First-principles data

DFT-PBEsol predicts that ordered Sn$_{0.5}$Ge$_{0.5}$ (No. 160) has a cell volume per atom of 28.7 Å^3/atom.
Experimentally, BiCa2 (I4/mmm) has a volume of 30.71 Å³/atom (diffraction). PET-MAD-S 1.6 (machine-learned potential) gives BiCa$_2$ (No. 139) a cell volume per atom of 32.9 Å^3/atom.
PBE+U gives HfV2SnO8 (I-42m) a cell volume per atom of 10.7 Å^3/atom.
DFT-PBE predicts that ZrTiV2Si4 (Pmm2) has a cell volume per atom of 15.1 Å^3/atom.
SevenNet-0 (machine-learned potential) gives Sr2RuNbO6 (P4/mmm) (-1% uniaxial strain along [001]) a cell volume per atom of 13.1 Å^3/atom.
DFT-PBEsol predicts that ordered Mg$_{0.5}$Zn$_{0.5}$Se (No. 31) has a cell volume per atom of 24.2 Å^3/atom.
DFT-PBE gives BInP$_2$ (No. 160) (-2.4% equibiaxial strain in (0001)) a cell volume per atom of 17.9 Å^3/atom.
DFT-PBE predicts that ordered Hf$_{0.75}$Zr$_{0.25}$Se$_2$ (No. 111) has a cell volume per atom of 24.0 Å^3/atom.
In the lab, AlAs (F-43m) shows a volume of 22.67 Å³/atom (diffraction). PBE+D3(BJ) gives B3 aluminum arsenide a cell volume per atom of 22.8 Å^3/atom.
DFT-PBEsol gives TiSnS4 (Pc) (-1.2% biaxial strain in the (001) plane) a cell volume per atom of 18.7 Å^3/atom.
SevenNet-l3i5+D3(BJ) (machine-learned potential) gives ordered GaAs$_{0.4}$Sb$_{0.6}$ (No. 160) (-2% equibiaxial strain in (0001)) a cell volume per atom of 25.2 Å^3/atom.
Experimentally, Rb2SnCl6 (Fm-3m) has a volume of 28.94 Å³/atom (diffraction). DFT-PBE predicts that vacancy-ordered double perovskite Rb2SnCl6 (Fm-3m) has a cell volume per atom of 31.0 Å^3/atom.
DFT (LDA) gives Fe2PtMn9 (P4/mmm) (+1.5% uniaxial strain along [100]) a cell volume per atom of 10.5 Å^3/atom.
DFT-PBEsol predicts that ordered Ba$_{0.5}$Ca$_{0.5}$ZrO$_3$ (No. 121) has a cell volume per atom of 13.7 Å^3/atom.
DFT-PBE gives Cr$_6$Sn$_6$Ti (No. 65) a cell volume per atom of 17.9 Å^3/atom.
MACE-MPA-0 (machine-learned potential) gives C$_7$GeSi$_7$Sn (No. 156) (-1% strain applied along the [0001] axis) a cell volume per atom of 12.1 Å^3/atom.